Simulation summary

| Crystal | Symmetry | System | Functional | Remark | Result | experiment |
|---|---|---|---|---|---|---|
| monoclinic GaAl5P4As2 | Cm, monoclinic | - | PET-OMAD-S+D3(BJ) (machine-learned potential) | - | wavenumber of the lowest-lying optical phonon at the Brillouin zone centre (negative if imaginary) 62.70 cm⁻¹ | - |
| tetragonal CsK2MnS4 | I-42m, tetragonal | - | RS-DDH | - | net magnetization 0.25 μ_B/atom | - |
| tetragonal MgSn4S2Te3 | I4/mmm, tetragonal | - | DFT (r2SCAN) | - | V/N 28.4 Å3/atom | - |
| trigonal GeGaBiSe | P3m1, trigonal | - | PET-OMat-S+D3(BJ) (machine-learned potential) | without LO-TO splitting | highest phonon wavenumber at q = 0 (without LO–TO splitting) 275 cm⁻¹ | - |
| monoclinic scandium oxide | C2/m, monoclinic | - | DFT (r2SCAN) | - | calculated bandgap 4.33 eV | Sc2O3 (cubic, Ia-3): band gap 6.0 eV |
| In2Ga2AsSb3 | R-3m | -2.25% uniaxial strain along [0001] | hybrid DFT (HSE06) | doubtful | density of electronic states g(E) within roughly 0.2 eV on either side of the Fermi level 0.445 states/eV per atom | - |
| trigonal Cs2NaMnH6 | P-3m1, trigonal | magnetic ordering: 120° spiral | WC | - | maximum local spin moment 2.059 Bohr magnetons; energy difference ΔE with respect to the FM-initialised solution -0.585 meV per Mn atom | - |
| orthorhombic Ti2NbMoSi4 | Pmmm, orthorhombic | - | DFT (PBEsol) | - | V/N 14.5 Å3/atom | - |
| LuInSe2 | R3m | - | DFT (r2SCAN) | - | CBM effective mass 0.41 m₀ | - |
| orthorhombic carbon dioxide | Pbcn, orthorhombic | -0.75% (100) biaxial strain | HSE06+D3 | - | distance from C to its farthest first-shell neighbor 1.162 Å | - |
| RuAl2Mo2C5 | R3m | - | DFT (PBEsol) | - | enthalpy of formation 0.32 eV per atom | - |
| tetragonal Cs2Lu2Bi2S | I4/mmm, tetragonal | - | PET-MAD-S 1.6 (machine-learned potential) | - | enthalpy of formation -1.19 eV per atom | - |
| RuNi5 | Amm2 | - | MACE-MPA-0 (machine-learned potential) | - | K0 218 GPa | - |
| orthorhombic GdCN2F | Cmcm, orthorhombic | - | M05-2X | - | calculated bandgap 6.66 eV | - |
| orthorhombic silica | Imma, orthorhombic | - | hybrid DFT (HSE06) | - | calculated smallest valence-to-conduction band gap at the same k-point 4.056 eV | SiO2 (P42/mnm): optical gap 8.75 eV (single crystal, 290 K, optical absorption threshold) |
| tetragonal BaSb5O8 | P4/m, tetragonal | - | PET-MAD-S 1.6 (machine-learned potential) | - | V/N 16.9 Å3/atom | - |
| trigonal Sn2In2Te5 | P-3m1, trigonal | 0% unlike-species pairs, P-3m1 ordering | rev-vdW-DF2 | - | calculated bandgap 0.00 eV | - |
| Ba2SrCu3As3 | R32 | R32 order with 58% unlike pairs | DFT (PBEsol) | - | enthalpy of formation -0.77 eV per atom | - |
| Ni2In-type MnNiSi | - | at 6 gigapascals | HISS | - | calculated bandgap 0.00 eV | - |
| cubic Fe3NiN4 | P-43m, cubic | - | DFT (PBEsol) | - | density of electronic states g(E) within roughly 0.2 eV on either side of the Fermi level 0.593 states/eV per atom | - |
| Cd2InVAs4 | I-4 | +0.75% biaxial strain in the (001) plane | hybrid DFT (HSE06) | doubtful: the k-points may have missed a band edge, or a crossing of bands | calculated smallest valence-to-conduction band gap at the same k-point 0.981 eV | - |
| Sr2CPNIBr | Pm | - | vdW-DF-C09 | doubtful: it includes the strain energy of another functional's geometry | enthalpy of formation -1.40 eV per atom | - |
| Pd8Tl | I4/mmm | - | DFT (r2SCAN) | - | V/N 15.7 Å3/atom | - |
| KOsOCl4 | C2/m | +1.6% uniaxial strain along [010], other dimensions held | rev-vdW-DF2 | - | calculated bandgap 0.00 eV | - |
| orthorhombic NiPt | Pmma, orthorhombic | at 3 gigapascals | DFT (r2SCAN) | - | net magnetization 0.66 μ_B/atom | NiPt (disordered, Fm-3m) at ambient pressure: saturation moment per atom 0.25 μB (disordered, vibrating sample magnetometer) |
| tetragonal Nb8Re | I4/mmm, tetragonal | - | rMS-RPBEl | - | density of electronic states g(E) within roughly 0.2 eV on either side of the Fermi level 1.147 states/eV per atom | - |
| hexagonal Sr3Ir | P6322, hexagonal | - | hybrid DFT (HSE06) | - | enthalpy of formation -0.14 eV per atom | - |
| orthorhombic TaPb2 | Fddd, orthorhombic | under uniaxial strain of +1% in the [010] direction | PET-OMat-S (machine-learned potential) | - | V/N 24.8 Å3/atom | - |
| cubic zinc gallium selenide | Fd-3m, cubic | - | DFT (PBEsol) | - | V/N 21.6 Å3/atom | - |
| Zr2CrWTa4C8 | P-1 | -3% biaxial strain in the (001) plane | DFT (r2SCAN) | - | net magnetization 0.13 μ_B/atom | - |
| PdCu2Zn2 | R-3m | - | r²SCAN+D3(BJ) | - | V/N 12.7 Å3/atom | - |
| monoclinic PdFe2Te4 | C2/m, monoclinic | +−+− spin arrangement | AM05 | - | calculated bandgap 0.00 eV | - |